First-principles data

According to DFT-PBE, FeNi2 in I4/mmm (+2.4% (001) biaxial strain) has a N(E) within ~0.2 eV of EF of 0.759 states/eV per atom, a mean Fermi velocity ⟨vF⟩ of 3.805 10⁵ m/s, a spin polarisation in the vicinity of the Fermi level of -56.20 % and a maximum local spin moment of 2.608 μ_B. At the DFT-r2SCAN level, a 2D form of BrFeNiP (in-plane uniaxial ε = -1.6%, ⊥ shortest lattice translation) shows a N(E) within ~0.2 eV of EF of 0.510 states/eV per atom, a ΔE vs. the undeformed cell of 1.690 meV per atom and a uniaxial stress as force per unit width (positive for tension) of -1.090 N/m. At the DFT (LDA) level, FeMn in Pm-3m shows a N(E) within ~0.2 eV of EF of 1.179 states/eV per atom, a mean Fermi velocity ⟨vF⟩ of 3.020 10⁵ m/s, a spin polarisation in the vicinity of the Fermi level of 51.90 %, a Voigt–Reuss–Hill shear modulus of 115.6 GPa, an E_VRH of 306.0 GPa and an elastic stiffness constant C11 of 368.4 GPa. According to DFT-r2SCAN, Mo3Ir in Pm-3n (+1.5% biaxial strain in the (110) plane, other dimensions held) has a N(E) within ~0.2 eV of EF of 1.183 states/eV per atom, a ΔE vs. the undeformed cell of 13.40 meV per atom and an avg. in-plane stress (+ = tension) of 9.319 GPa. According to DFT-PBEsol, LiBiSe3 in R-3c has a N(E) within ~0.2 eV of EF of 0.518 states/eV per atom. At the DFT (LDA) level, Cd2S3TeZn2 in Pmmm (in the unit cell of Cd2Sn2S3Te) shows a N(E) within ~0.2 eV of EF of 0.215 states/eV per atom. According to DFT-PBEsol, BaCoSO in Cmcm (+1.5% uniaxial strain along [010]) has a N(E) within ~0.2 eV of EF of 0.641 states/eV per atom, a maximum local spin moment of 2.200 μ_B, a ΔE vs. the undeformed cell of 0.859 meV per atom and a longitudinal stress in uniaxial tension (+) or compression (−) of 1.021 GPa. Experimentally, unstrained BaCoSO (orthorhombic, BaZnSO type, Cmcm) has an ordered moment of 3.017 μB (single crystal, for Co, 100 K, neutron Laue diffraction refinement). According to BLYP, Ag2AlLi in P4/mmm (+0.5% (001) biaxial strain) has a N(E) within ~0.2 eV of EF of 0.278 states/eV per atom, a mean Fermi velocity ⟨vF⟩ of 11.47 10⁵ m/s, a ΔE vs. the undeformed cell of 0.010 meV per atom and an avg. in-plane stress (+ = tension) of 0.393 GPa. At the DFT (LDA) level, Si5C3Ge2 in I-4m2 (at 3 GPa) shows a N(E) within ~0.2 eV of EF of 0.159 states/eV per atom. According to DFT-PBE, AlAsInN in Pmm2 has a N(E) within ~0.2 eV of EF of 0.237 states/eV per atom and a mean Fermi velocity ⟨vF⟩ of 7.064 10⁵ m/s. According to DFT (LDA), CaMnSi in P4/nmm (+1.5% uniaxial strain parallel to [001]) has a N(E) within ~0.2 eV of EF of 0.744 states/eV per atom, a spin polarisation in the vicinity of the Fermi level of -4.03 % and a maximum local spin moment of 1.891 μ_B. When unstrained CaMnSi (P4/nmm) is measured, the ordered moment is 3.3 μB (for Mn, roughly, by neutron diffraction). According to DFT-PBEsol, AsClCuIn in I2_12_12_1 (+1% (100) biaxial strain) (remark: doubtful) has a N(E) within ~0.2 eV of EF of 0.022 states/eV per atom.